Calculated properties

Q: What does DFT-r2SCAN give for AgMgPdZn [F-43m]?
A: The computed band gap is 0.00 eV.

Q: What does DFT-HSE06 give for BaCaS2 [R-3m]?
A: The computed band gap is 3.09 eV.

Q: What does DFT-PBEsol give for F6SnSr [R-3]?
A: The computed band gap is 5.72 eV.

Q: What does DFT-HSE06 give for AlCoLiV [F-43m]?
A: The computed band gap is 0.94 eV.

Task: estimate the DFT-HSE06 result for AlB4N5 [I-4m2] (+2% uniaxial strain along [110], other dimensions held).
Answer: computed band gap 4.59 eV

Task: estimate the DFT-PBEsol result for Be2Br6CsK [Cm].
Answer: computed band gap 4.36 eV

Task: estimate the DFT-r2SCAN result for Co3RhZn4 [P4/mmm] (on the lattice of RhPt3Zn4).
Answer: computed band gap 0.00 eV

Task: estimate the DFT-PBEsol result for GePRh2Sr [I4mm].
Answer: computed band gap 0.00 eV

Q: What does HSE06+D3(BJ) give for AgAuS2 [C2/m] (+2% uniaxial strain along [100], other dimensions held) (remark: doubtful)?
A: The computed band gap is 0.68 eV.

Q: What does r²SCAN+SOC give for h-BN-type zinc oxide [P6_3/mmc]?
A: The computed band gap is 1.48 eV.
As measured, ZnO (adamantine, P63mc) has a band gap of 3.3 eV (300 K).

Q: What does DD-RSH-CAM give for powellite (calcium molybdate) (+3% biaxial strain in the (110) plane, other dimensions held)?
A: The computed band gap is 6.57 eV.
In experiments on unstrained CaMoO4 (tetragonal scheelite, I41/a), the band gap is 3.79 eV (powder, UV-vis diffuse reflectance).

Q: What does HSE12s give for AsO2Y2 [I4/mmm]?
A: The computed band gap is 0.00 eV.